DFT-PBEsol run on La5Bi3 [P63/mcm, no. 193] finished: lattice constant a = 9.601 Å, lattice constant c = 6.612 Å
DFT (r2SCAN) run on BN, Sn substituting for B in a sheet, 1 in 16 finished: lattice constant a = 2.511 Å, height between the outermost atoms = 1.943 Å, mean distance from the doped site to its 3 nearest neighbours = 2.006 Å, change in area per atom = 0.766 %
DFT-PBEsol run on RbAgHfTe3 [P21/m, no. 11] finished: lattice constant a = 9.023 Å, lattice constant b = 4.165 Å, lattice constant c = 10.78 Å, density = 6.693 g/cm³, mean distance to the nearest neighbour = 2.932 Å, β of the conventional cell = 112.4 °; vs experiment: a = 8.953, b = 4.196, c = 10.817 Å (diffraction structure determination, on the paper's own axes)
DFT-PBE run on silica (SiO2) [P6322, no. 182], F substitutional on O (site 2 of 2), 1 in 24 finished: lattice constant a = 5.103 Å, lattice constant c = 8.785 Å, mean distance from the doped site to its 2 nearest neighbours = 1.929 Å, change in volume per atom = 1.890 %
DFT-PBEsol run on Pt3PdSi4 [Pmc21, no. 26], Ga substitutional on Pt (site 1 of 3), 16.7% Ga finished: lattice constant a = 3.619 Å, lattice constant b = 12.03 Å, lattice constant c = 5.523 Å, mean distance from the doped site to its 10 nearest neighbours = 2.708 Å, change in volume per atom = 1.427 %
DFT-PBE run on Zr2Ge2PCl [P4mm, no. 99], N substitutional on P, 1 in 4 finished: lattice constant a = 3.633 Å, lattice constant c = 8.217 Å, mean distance from the doped site to its 5 nearest neighbours = 2.577 Å, change in volume per atom = -1.893 %
r2SCAN+rVV10 run on GST124 (GeSb2Te4) [R3m, no. 160] finished: lattice constant a = 4.242 Å, lattice constant c = 41.95 Å, density = 6.297 g/cm³, mean distance to the nearest neighbour = 2.965 Å, mean spacing of the layers = 13.98 Å; vs experiment: GeSb2Te4 (stable, layered, R-3m): density 6.467 g/cm³ (calculated from lattice parameters)
PBE+D3(BJ) run on MoSSe [Pm, no. 6] finished: lattice constant a = 5.560 Å, lattice constant b = 3.212 Å, lattice constant c = 12.43 Å, density = 6.193 g/cm³, mean distance to the nearest neighbour = 2.441 Å, β of the conventional cell = 90.00 °
DFT (r2SCAN) run on LaIrSi3 [I4mm, no. 107], Pt substitutional on Ir, 1 in 5 finished: lattice constant a = 4.302 Å, lattice constant c = 9.824 Å, mean distance from the doped site to its 5 nearest neighbours = 2.437 Å, change in volume per atom = 0.247 %
PBE+D3(BJ) run on lithium hydroxide (LiOH) [P4/nmm, no. 129], Mn substitutional on Li, under -1% of biaxial strain in the (001) plane, 1 in 8 finished: lattice constant a = 3.471 Å, lattice constant c = 4.137 Å, mean distance from the doped site to its 4 nearest neighbours = 2.062 Å, change in volume per atom = 0.731 %
DFT-PBE run on SnSi5C6 [R3, no. 146] finished: lattice constant a = 5.497 Å, lattice constant c = 15.62 Å
DFT (r2SCAN) run on Li4Mg3Cd [R-3m, no. 166], In substitutional on Mg (8-fold site), 1 in 12 finished: lattice constant a = 4.743 Å, lattice constant c = 23.24 Å, mean distance from the doped site to its 8 nearest neighbours = 2.884 Å, change in volume per atom = -1.128 %
PBE+D3(BJ) run on Mo4S4Se3Te [P3m1, no. 156], Bi substitutional on Mo (site 1 of 4), 1 in 12 finished: lattice constant a = 3.264 Å, lattice constant c = 25.32 Å, mean distance from the doped site to its 6 nearest neighbours = 2.915 Å, change in volume per atom = 2.809 %
DFT-PBEsol run on rubidium perrhenate (RbReO4) [C2/c, no. 15], Tc substitutional on Re, 1 in 4 finished: lattice constant a = 8.298 Å, lattice constant b = 13.01 Å, lattice constant c = 5.868 Å, mean distance from the doped site to its 4 nearest neighbours = 1.713 Å, change in volume per atom = -0.410 %
DFT-PBE run on Hf2CN [P4/mmm, no. 123] finished: lattice constant a = 3.247 Å, lattice constant c = 4.589 Å, density = 13.15 g/cm³, mean distance to the nearest neighbour = 2.295 Å, shortest distance between two atoms = 2.295 Å
DFT-PBEsol run on MgPbO3 [R3c, no. 161], Ga substitutional on Mg, 1 in 8 finished: lattice constant a = 5.410 Å, lattice constant c = 14.38 Å, mean distance from the doped site to its 6 nearest neighbours = 2.028 Å, change in volume per atom = 0.252 %
PBE+D3(BJ) run on Hf2TiSnS8 [Pm, no. 6] finished: lattice constant a = 5.721 Å, lattice constant b = 3.566 Å, lattice constant c = 12.44 Å, density = 5.105 g/cm³, mean distance to the nearest neighbour = 2.493 Å, β of the conventional cell = 90.65 °
DFT-PBEsol run on Ge4SSeTe2 [Pm, no. 6], Bi substitutional on Se, 1 in 4 finished: lattice constant a = 4.179 Å, lattice constant b = 4.026 Å, lattice constant c = 11.46 Å, mean distance from the doped site to its 6 nearest neighbours = 2.938 Å, change in volume per atom = 0.887 %
DFT-PBEsol run on GeSi2N4 [P21/m, no. 11], Al substitutional on Ge, 1 in 4 finished: lattice constant a = 7.739 Å, lattice constant b = 2.960 Å, lattice constant c = 7.812 Å, mean distance from the doped site to its 4 nearest neighbours = 1.839 Å, change in volume per atom = 0.268 %
DFT-PBE run on potassium zinc fluoride fluoroperovskite, Cd substitutional on Zn, 1 in 8 finished: lattice constant a = 4.166 Å, mean distance from the doped site to its 6 nearest neighbours = 2.213 Å, change in volume per atom = 2.835 %
DFT (r2SCAN) run on zinc-blende indium phosphide, Cd substitutional on In, 1 in 16 finished: lattice constant a = 5.901 Å, mean distance from the doped site to its 4 nearest neighbours = 2.559 Å, change in volume per atom = -0.165 %
DFT-PBEsol run on In3GaPAs3 [Pmm2, no. 25] finished: lattice constant a = 4.189 Å, lattice constant b = 4.194 Å, lattice constant c = 11.89 Å
DFT-PBE run on HfWN2 [P-6m2] finished: lattice constant a = 2.965 Å, lattice constant c = 5.753 Å
DFT-PBE run on In6AsSb5 [P-4m2], Cd substituting for In (site 3 of 3), 1 in 12 finished: lattice constant a = 4.615 Å, lattice constant c = 19.85 Å, mean distance from the doped site to its 4 nearest neighbours = 2.844 Å, change in volume per atom = -0.222 %